According to r²SCAN, K2GaAlSn4 [Cc] has a magnetization M of 0.0 Bohr magnetons per atom.
Measurements on BN (hexagonal (h-BN), P63/mmc) find a smallest direct gap of 6.4 eV (film, 300 K, photocurrent spectroscopy). At the HSE06 level, r-BN [R3m] shows a calculated minimum vertical gap between the valence and conduction bands of 6.11 eV.
According to r²SCAN, LiPtIn2 [Fm-3m] has a crystal density of 10.24 g/cc, a ΔE vs. competing phases of 21 meV/atom, an atomization energy per atom of 3.61 eV atom⁻¹ and a density of states at the Fermi level of 0.23 per eV per atom.
At the r2SCAN+rVV10 level, ZnLuPO [R3̄m] shows a bulk modulus of 117 GPa.
At the r²SCAN level, BiAs [Pnma] shows a crystal density of 7.95 g/cc, a ΔE vs. competing phases of 37 meV/atom, an atomization energy per atom of 2.57 eV atom⁻¹ and a density of states at the Fermi level of 0.01 per eV per atom.
According to r²SCAN, BeCu₂O₂ [I4₁/acd] has a crystal density of 4.60 g/cc and a ΔE vs. competing phases of 166 meV/atom.
According to r²SCAN, RuW [P4/mmm] has a formation enthalpy of 0.1 eV atom⁻¹.
At the r²SCAN level, InZnHgAgSeS₃ [P1] shows an average volume per atom of 24 Å³ per atom.